DFT results

Rh3In5SiTe (Fmm2), (100) surface
functional: r2SCAN
remark: on the Rh2Te side of (100), C next to Rh, O to In and Si
barrier to splitting adsorbed CO2 in r2SCAN: 0.14 eV
energy of CO2's fragments side by side in r2SCAN: -1.36 eV

lutetium orthotantalate (P2/c)
functional: HSE06
calculated least direct gap: 6.16 eV
density: 9.39 g/cm³
energy above competing phases: -60 meV/atom
experiment: LuTaO4 (phase not stated): density = 9.75 g/cm³

(211) Y₂FeIr₅B₂ surface (P4/mbm)
functional: r2SCAN
surface energy: 1.97 J/m2

InGaSe₃ (P31c)
functional: HSE06
calculated band gap: 1.22 eV

ordered Mg₀.₇₅Zn₀.₂₅O (I4/mmm), ion: Mn2+, site: Mg
functional: a hybrid's calculation of manganese's light (HSE06 ΔSCF on r2SCAN+U's structure, scaled to measurement)
energy of Mn²⁺'s emission: 1.68 eV

ordered Cs₀.₂₅K₀.₇₅ (P6₃/mmc)
functional: r2SCAN
formation energy: 0.01 eV/atom

NiCuZn2 (P4/mmm)
functional: r2SCAN
volume: 12.0 Å³/atom

Mo₄Ga₂C₃ (P6̄m2)
functional: r2SCAN
formation energy: -0.10 eV/atom

RuRh5Pd4Al8Ge2 (I-4m2)
functional: r2SCAN
shear modulus: 55 GPa
Young's modulus: 146 GPa

(110) Y₂ThSiON₄ surface (Cmc2₁)
functional: r2SCAN
ionization energy: 4.40 eV

Ni2NbSn (Fm-3m)
functional: r2SCAN+rVV10
net magnetic moment: 0.00 μB/atom

(0001) Sc₂Cr₂GeO₁₁ surface (R3̄)
functional: r2SCAN+rVV10
semilocal ionisation energy: 9.24 eV
semilocal electron affinity: 7.12 eV

niobium(IV) selenide (P6₃/mmc)
functional: vdW-DF-cx
volume: 20.9 Å³/atom
experiment: volume = 21.44 Å³/atom (diffraction)

(112) Mn₂FeN₃ surface (I4/mmm)
functional: r2SCAN
surface energy: 1.26 J/m2

Be11Al2Si11P24 (P1)
functional: LAK
formation energy: -0.45 eV/atom

Th3CO4 (R-3m)
functional: r2SCAN
net magnetic moment: 0.00 μB/atom

CoRhZnTe (P4̄m2)
functional: r2SCAN
largest atomic moment: 1.69 μB
magnetisation: 0.00 T
size of the spin polarisation at Fermi level: 0.00 %
lead of parallel spins over the best other order: -46 meV per magnetic atom

MoCr₂ (Fd3̄m)
functional: r2SCAN
volume: 12.9 Å³/atom

P₃O₆N (P6̄2c)
functional: r2SCAN
net magnetic moment: 0.00 μB/atom

Sr2LaSc4Sb4S3 (I4/mmm)
functional: r2SCAN
formation energy: -1.65 eV/atom

Rb₂Cu₂TeS (Pmma)
functional: HSE06+D3
net magnetic moment: 0.00 μB/atom

Nb₃VO₆(SO₄)₄ (P1̄)
functional: r2SCAN+rVV10
net magnetic moment: 0.00 μB/atom

(001) CrSi₂O₇ surface (C2), spin-restricted
functional: r2SCAN
remark: may be polar
surface energy: 1.24 J/m2

(201̄) tungsten(V) oxide surface (C2/c)
functional: r2SCAN
work function: 5.60 eV